Computed values

chalcopyrite AgAlS2 (I-42d), +1% uniaxial strain along [001]; DFT-r2SCAN; computed band gap: 2.5 eV; vs experiment: unstrained AgAlS2 (I-42d): band gap = 3.19 eV (single crystal, 300 K, thermoreflectance)
CdZnSeTe (Pmm2), +1% biaxial strain in the (001) plane; SOGGA; computed band gap: 0.6 eV
ilmenite-type ZnSiO3 (R-3), at 2.5 GPa; DFT-r2SCAN; lowest optical phonon at the zone centre (negative if imaginary): 152.7 cm⁻¹; mean electronic relative permittivity: 3.525; long-wavelength refractive index (mean over directions): 1.877; birefringence (extraordinary less ordinary index): 0.023; vs experiment: ZnSiO3 (amorphous) at ambient pressure: refractive index = 1.65 (at 589 nm)
Mg2BrI3 (Pm); r2SCAN+D3(BJ); formation energy: -1.6 eV/atom